Simulation summary

DFT (r2SCAN) predicts that CoZnSn (Pnma) has an atomic volume of 16.7 Å³/atom. hybrid DFT (HSE06) gives triclinic zinc monoarsenide (ZnAs) (P-1) a theoretical band gap of 0.00 eV. In the lab, ZnAs (Pbca) shows a band gap of 0.9 eV (diffuse reflectance).